We ran hybrid DFT (HSE06) on Cu2CdSnTe2S2 (C2) (temperature: 300) and found that its κ_L,c (300 K, BTE, HSE06) is 3.98 W m-1 K-1.
We ran hybrid DFT (HSE06) on Y2O4 (No. 12) (temperature: 300) and found that its κ_L,c (300 K, BTE, HSE06) is 15.25 W m-1 K-1.
We ran hybrid DFT (HSE06) on ordered Ba0.5Sr0.5O (No. 166) (temperature: 300) and found that its κ_L,c (300 K, BTE, HSE06) is 3.60 W m-1 K-1.
When CuGa2AsSe2 (I-4m2) (temperature: 300, grain: 1) is calculated with hybrid DFT (HSE06), the κ_L,c (300 K, BTE, HSE06) is 6.15 W m-1 K-1.
When CoHo3O6 (No. 148) (temperature: 300) is calculated with hybrid DFT (HSE06), the κ_L,c (300 K, BTE, HSE06) is 8.97 W m-1 K-1.
When chalcopyrite-type ZGP (temperature: 300) is calculated with HSE06+D3, the κ_L,c (300 K, BTE, HSE06) is 48.73 W m-1 K-1. Measurements on it find a thermal conductivity of 36 W/(m K) (along c, 300 K).
When ordered Hg0.2Cd0.8Te (No. 82) (temperature: 300) is calculated with hybrid DFT (HSE06), the κ_L,c (300 K, BTE, HSE06) is 2.39 W m-1 K-1.
When Rb2Te3 (Pnma) (temperature: 300) is calculated with hybrid DFT (HSE06), the κ_L,c (300 K, BTE, HSE06) is 0.24 W m-1 K-1.
We ran hybrid DFT (HSE06) on GaGeO3 (P-31m) (temperature: 300) and found that its κ_L,c (300 K, BTE, HSE06) is 20.26 W m-1 K-1.
We ran hybrid DFT (HSE06) on ordered Sn0.25Ge0.75O2 (No. 154) (temperature: 300) and found that its κ_L,c (300 K, BTE, HSE06) is 4.27 W m-1 K-1.
We ran hybrid DFT (HSE06) on potassium barium orthophosphate (KBaPO4) (No. 62) (temperature: 300) and found that its κ_L,c (300 K, BTE, HSE06) is 0.76 W m-1 K-1.
We ran hybrid DFT (HSE06) on Zn4BeS5 (I-4) (temperature: 300) and found that its κ_L,c (300 K, BTE, HSE06) is 17.38 W m-1 K-1.
We ran hybrid DFT (HSE06) on Sr2HfO4 (P42/ncm) (temperature: 300) and found that its κ_L,c (300 K, BTE, HSE06) is 1.37 W m-1 K-1.
We ran hybrid DFT (HSE06) on IGZO (ZnInGaO4) (No. 160) (temperature: 300) and found that its κ_L,c (300 K, BTE, HSE06) is 17.53 W m-1 K-1.
When copper selenophosphate (Cu3PSe4) (No. 121) (temperature: 300) is calculated with hybrid DFT (HSE06), the κ_L,c (300 K, BTE, HSE06) is 2.56 W m-1 K-1.
We ran hybrid DFT (HSE06) on Al2AgLiSe4 (No. 82) (temperature: 300) and found that its κ_L,c (300 K, BTE, HSE06) is 2.60 W m-1 K-1.
When Sc2GeTe4 (C2/m) (temperature: 300) is calculated with hybrid DFT (HSE06), the κ_L,c (300 K, BTE, HSE06) is 1.06 W m-1 K-1.
We ran hybrid DFT (HSE06) on CuZn3InS5 (C2221) (temperature: 300) and found that its κ_L,c (300 K, BTE, HSE06) is 13.31 W m-1 K-1.
We ran hybrid DFT (HSE06) on Zn2CdMg2Te5 (No. 119) (temperature: 300) and found that its κ_L,c (300 K, BTE, HSE06) is 4.41 W m-1 K-1.
We ran hybrid DFT (HSE06) on GaCdSbTe (No. 160) (temperature: 300) and found that its κ_L,c (300 K, BTE, HSE06) is 6.73 W m-1 K-1.
We ran hybrid DFT (HSE06) on Al2ZnGeN4 (No. 121) (temperature: 300) and found that its κ_L,c (300 K, BTE, HSE06) is 75.38 W m-1 K-1.
When MgSnO3 (R3c) (temperature: 300) is calculated with hybrid DFT (HSE06), the κ_L,c (300 K, BTE, HSE06) is 19.30 W m-1 K-1. When MgSnO3 (phase not stated) is measured, the thermal conductivity is 0.0808 W/(cm K), or 8.08 W/(m K) (321.7 K, bulk density 5.18 g/cm3, water absorption 0.26%).
When chalcopyrite silver gallium diselenide (temperature: 300) is calculated with hybrid DFT (HSE06), the κ_L,c (300 K, BTE, HSE06) is 1.15 W m-1 K-1. In experiments on AgGaSe2 (I-42d), the thermal conductivity is 1 W/(m K) (single crystal, along c).
We ran hybrid DFT (HSE06) on ordered Mg0.5Hg0.5S (No. 115) (temperature: 300) and found that its κ_L,c (300 K, BTE, HSE06) is 2.25 W m-1 K-1.
We ran hybrid DFT (HSE06) on ordered MgSe0.5S0.5 (No. 166) (temperature: 300) and found that its κ_L,c (300 K, BTE, HSE06) is 5.10 W m-1 K-1.
We ran hybrid DFT (HSE06) on sulvanite-type copper vanadium selenide (temperature: 300) and found that its κ_L,c (300 K, BTE, HSE06) is 5.40 W m-1 K-1. As measured, it has a thermal conductivity of 4.27 W/(m K) (295 K, laser flash).
When Sr2SCl2 (P-3m1) (temperature: 300) is calculated with HSE06+D3, the κ_L,c (300 K, BTE, HSE06) is 1.85 W m-1 K-1.
When AlSiS (R-3m) (temperature: 300) is calculated with HSE06+D3, the κ_L,c (300 K, BTE, HSE06) is 4.57 W m-1 K-1.
When β-Ca2SiO4 (P21/c) (temperature: 300) is calculated with hybrid DFT (HSE06), the κ_L,c (300 K, BTE, HSE06) is 2.25 W m-1 K-1.
We ran hybrid DFT (HSE06) on orthorhombic zinc silicon nitride (No. 33) (temperature: 300) and found that its κ_L,c (300 K, BTE, HSE06) is 61.07 W m-1 K-1.
We ran hybrid DFT (HSE06) on SrZrB2O6 (No. 148) (temperature: 300) and found that its κ_L,c (300 K, BTE, HSE06) is 3.52 W m-1 K-1.
We ran hybrid DFT (HSE06) on Ruddlesden–Popper Sn2Ba3O7 (temperature: 300) and found that its κ_L,c (300 K, BTE, HSE06) is 2.93 W m-1 K-1.